DFT results

With r2SCAN meta-GGA, we obtain for Sc6Ru4FeCo (space group P4/mmm) an electronic density of states near the Fermi level (within about 0.4 eV) of 0.693 states/eV per atom, a near-EF spin polarization of -29.72 % and a largest on-site spin moment of 2.825 μB. With AM05, we obtain for Ti6Ge2Pt (space group P-62m) (using the Ti6Ge2Si cell parameters) an electronic density of states near the Fermi level (within about 0.2 eV) of 1.300 states/eV per atom. With HSE06 hybrid DFT, we obtain for Mn2HfZr2S8 (space group C2/m) a net spin moment of 0.77 Bohr magnetons per atom. With DFT (PBEsol), we obtain for Nb2MnFeIr2Al2 (space group P-4m2) (+0.75% biaxial strain in the (001) plane) a cell length a of 4.312 Å, a unit-cell edge length c of 6.022 Å, a ρ of 10.90 g/cm³, an average nearest-neighbor distance ⟨dNN⟩ of 2.627 Å, a min. Fe–1NN distance of 2.625 Å and a longest Fe–neighbour distance in the first coordination sphere of 2.629 Å. Calculations on TaNbPd4 (space group Cmmm) with DFT (PBEsol) yield a theoretical band-gap energy of 0.00 eV. Calculations on Sr2CaZr3O9 (space group Pm) with DFT-LDA (remark: doubtful) yield a hole conductivity effective mass (directional harmonic mean) of 2.801 m₀. Calculations on Rb3NbO4 (space group I-42m) (+1.5% biaxial strain parallel to (100)) with DFT (PBEsol) yield an electron band mass of 0.57 m₀. With rVV10, we obtain for C5H9I4Hg2NO2 (space group P1) a Voigt–Reuss–Hill shear modulus of 4.66 GPa, an E_Hill of 12.36 GPa, a Poisson's ratio (Voigt–Reuss–Hill average) of 0.325, a polycrystalline longitudinal sound velocity of 2.026 km/s and a polycrystalline shear wave velocity of 1.031 km/s. Calculations on Ag8Cu (space group C2/m) with r2SCAN meta-GGA yield a heat of formation of 0.04 eV/atom. Calculations on cubic antiperovskite Ba3SnO (at 2 GPa) with r2SCAN meta-GGA yield a cell volume per atom of 31.2 Å3/atom. In the lab, Ba3SnO (Pm-3m) at ambient pressure shows a volume of 32.34 Å³/atom (diffraction). With DFT (PBEsol), we obtain for SbNiF6 (space group R-3) (at 6 GPa) a cell volume per atom of 11.9 Å3/atom. With PET-OMAD-S (machine-learned potential), we obtain for Mg3RuPd2Pb3 (space group P-62m) a wavenumber of the lowest-lying optical phonon at the Brillouin zone centre (negative if imaginary) of 67.40 cm⁻¹. Calculations on TaZrW2C4 (space group P2/m) with OFR2 yield an electronic density of states near the Fermi level (within about 0.2 eV) of 0.339 states/eV per atom. With SevenNet-0 (machine-learned potential), we obtain for BaSrSi4 (space group P2/m) a compression modulus of 50 GPa. With OFR2, we obtain for TiPdGe (space group P-6m2) a cell volume per atom of 15.1 Å3/atom. When TiPdGe (P-62m) is measured, the volume is 15.52 Å³/atom (293 K, diffraction). Calculations on Pb2SnS2Te (space group P-3m1) with HSE06 hybrid DFT yield a theoretical band-gap energy of 0.60 eV. With HSE12s, we obtain for TaAu (space group P4/mmm) an electronic density of states near the Fermi level (within about 0.2 eV) of 0.529 states/eV per atom, an average Fermi velocity of 7.683 10⁵ m/s, a Voigt–Reuss–Hill shear modulus of 84.24 GPa, an E_Hill of 222.9 GPa, a C11 of 339.2 GPa and a C12 of 134.1 GPa. With r2SCAN+rVV10, we obtain for HfZrSnS6 (space group R-3) (using the HfTiSnS6 cell parameters) an average nearest-neighbor distance ⟨dNN⟩ of 2.543 Å and a mean bond length between the Zr site and its 6 nearest neighbours of 2.552 Å. With DFT-LDA, we obtain for BaTiO3 (space group Pm-3m) (at 12 GPa) a cell volume per atom of 11.6 Å3/atom. In experiments on BaTiO3 (Pm-3m) at ambient pressure, the volume is 13.14 Å³/atom (298 K, diffraction). With PET-MAD-S 1.6 (machine-learned potential), we obtain for SrAg4 (space group I4/mmm) a heat of formation of -0.12 eV/atom. Calculations on ZrRhAl (space group P-62m) with DFT-LDA yield an electronic density of states near the Fermi level (within about 0.2 eV) of 0.610 states/eV per atom. With CHGNet 0.3.0 (machine-learned potential), we obtain for ZnB2SiO6 (space group R-3) a compression modulus of 192 GPa. With HSE06 hybrid DFT, we obtain for Ba2WCuO6 (space group I4/mmm) (-1% biaxial strain in the (001) plane) a net spin moment of 0.10 Bohr magnetons per atom. With MN12-SX, we obtain for C7H5Br2NO2 (space group P-1) (ε_[001] = -1.5%, uniaxial) a theoretical band-gap energy of 3.72 eV. With DFT (PBEsol), we obtain for scheelite-type RbReO4 (+3% biaxial strain parallel to (100)) (remark: without LO-TO splitting) a maximum zone-center phonon frequency (no LO-TO splitting) of 978 cm⁻¹. Calculations on pyrochlore Y2V2O7 (+2.25% biaxial strain parallel to (111)) with r2SCAN meta-GGA yield a net spin moment of 0.18 Bohr magnetons per atom. With HSE06+BSE, we obtain for CIN (space group P4/nmm) (using the CBrN cell parameters) an Eb^exc of the direct-exciton ground state of 1.629 eV, a lowest bright exciton energy of 4.155 eV and a refractive index n at 589 nm with electron-hole interaction of 2.050. With SevenNet-0 (machine-learned potential), we obtain for La2Ti2HfZrPt4 (space group C222) (remark: doubtful: it relaxed to a cell whose proportions differ from the given one's by over 8%; without LO-TO splitting) a maximum zone-center phonon frequency (no LO-TO splitting) of 210 cm⁻¹. With SevenNet-l3i5 (machine-learned potential), we obtain for Mg6GaAl (space group P4/mmm) (remark: without LO-TO splitting) a maximum zone-center phonon frequency (no LO-TO splitting) of 222 cm⁻¹. Calculations on MnTaSe3 (space group P2_1/m) with HISS yield a net spin moment of 0.00 Bohr magnetons per atom. With LDA+U, we obtain for RbFeGaF6 (space group P312) (shear strain of +3.6% between the [0001] and [1-100] directions) a largest on-site spin moment of 3.783 μB. Calculations on Ti2Ta2CoAl7 (space group Imm2) ((001) biaxial strain, ε∥ = -1.5%, ε⊥ = 0) with DFT (PBEsol) yield an average nearest-neighbor distance ⟨dNN⟩ of 2.665 Å, a min. Co–1NN distance of 2.567 Å and a longest Co–neighbour distance in the first coordination sphere of 2.739 Å.